Simulation summary

Within PBE0@PBE, K₃B₂Nb₃O₁₂ (P31m) ((0001) plane strained biaxially by +2.4%, remaining dimensions unchanged) is found to have a computed band gap of 4.79 eV.
Within DFT (r2SCAN), ScB₅N₆ (P6̄2m) (lattice fixed to that of AlB₅N₆) is found to have a computed band gap of 2.49 eV.
Within HSE06@PBE, Bi5SbTe6 (P3m1) (remark: doubtful: the gap is so narrow that the bands may be crossed or inverted) is found to have a computed band gap of 0.08 eV.
β-BiK₃ (lattice fixed to that of Rb₃Bi) was studied in DFT-PBEsol, where its computed band gap equals 0.00 eV.
Within DFT-PBEsol, W₃GeSi₅ (Cm) (+1.5% shear, axes [001] and [010]) is found to have a computed band gap of 0.00 eV.
Within mBJ, CaH₂GeO₄ (I4̄2d) (at 6 gigapascals) is found to have a computed band gap of 7.08 eV.
rutile SnO₂ was studied in LAK, where its computed band gap equals 2.35 eV. As measured, it has a band gap of 3.6 eV (n-type).
Within DFT (r2SCAN), Al₃In₃AsSb₅ (Pmm2) (-1% isotropic strain within the (001) plane) is found to have a computed band gap of 0.76 eV.
CuZr₃ (Pm3̄m) (uniaxial strain ε = -1.5% along [111]) was studied in DFT-PBEsol, where its computed band gap equals 0.00 eV.
2H delafossite AlCuO₂ was studied in GLLB-SC, where its computed band gap equals 3.41 eV.
Within HSE06@PBE, Ge₃N₄ (I4̄3d) is found to have a computed band gap of 3.35 eV.
Within DFT (LDA), CuSb2GaTe5 (P3m1) is found to have a computed band gap of 0.00 eV.
Within GW (G0W0@PBE), ordered Ga₀.₂₅Sc₀.₇₅N (P4̄3m) is found to have a computed band gap of 2.92 eV.
Within DFT (LDA), ReW₄ (R3̄m) is found to have a computed band gap of 0.00 eV.
Within DFT-PBE, VTaO₅ (P2/m) (lattice fixed to that of TaNbO₅) (remark: doubtful: the gap is so narrow that the bands may be crossed or inverted) is found to have a computed band gap of 0.11 eV.
ordered Mg₀.₅Cd₁.₅SnO₃ (P3m1) was studied in DFT (LDA), where its computed band gap equals 0.00 eV.
Within DFT-PBE, In₄P₂AsN (R3m) is found to have a computed band gap of 0.00 eV.
Within PBE+D3, Ba6In5N (R-3c) (-3.6% biaxial strain in the (11-20) plane) is found to have a computed band gap of 0.00 eV.
Within HSE06@PBE, ordered Ge₁.₅Sn₁.₅N₄ (P6̄) is found to have a computed band gap of 1.99 eV.
Zr3Ge3N8 (R3) (+2% biaxial strain in the (0001) plane, other dimensions held) was studied in HSE06@PBE, where its computed band gap equals 3.06 eV.
MoO₃ (Cmcm) (-0.8% isotropic strain within the (010) plane) was studied in GLLB-SC, where its computed band gap equals 1.35 eV. Measurements on unstrained MoO3 (Pnma) find a band gap of 2.9 eV (crystalline).
A free-standing 2D crystal of HfSeTe (+1.2% equibiaxial in-plane strain) was studied in HSE03, where its computed band gap equals 0.42 eV.
Ba2SnGeF12 (C2/m) was studied in BLYP, where its computed band gap equals 4.32 eV.
AlBNP (P6̄m2) was studied in LDA (VWN) (remark: doubtful: the gap is so narrow that the bands may be crossed or inverted), where its computed band gap equals 0.09 eV.
Al₂BiLuO₆ (P4/mmm) was studied in hybrid DFT (HSE06), where its computed band gap equals 3.98 eV.
Ga₂HgAs₂ (Cmmm) was studied in DFT (r2SCAN), where its computed band gap equals 0.00 eV.
BaPbZr2O6 (P4/mmm) was studied in HSE06@PBE, where its computed band gap equals 4.76 eV.
AgPtTa₃W₃ (Pmmm) ((001) plane strained biaxially by -2.25%, remaining dimensions unchanged) was studied in DFT (r2SCAN), where its computed band gap equals 0.00 eV.
ordered In₀.₅Ga₀.₅P₀.₅As₀.₅ (R3m) (lattice fixed to that of InGaPSb) was studied in hybrid DFT (HSE06), where its computed band gap equals 0.17 eV.
Within GW (G0W0@PBE), cubic perovskite SnPbO₃ (at 2 gigapascals) is found to have a computed band gap of 2.92 eV. Experimentally, SnPbO3 (Fd-3m) at ambient pressure has a band gap of 2.8 eV (powder, UV-vis diffuse reflectance).
MoTiLi₂O₆ (R3) (lattice fixed to that of Li₂ZrMoO₆) was studied in DFT-PBE, where its computed band gap equals 3.09 eV.
Ruddlesden–Popper Sn₂Ba₃O₇ was studied in DFT-PBE, where its computed band gap equals 1.90 eV.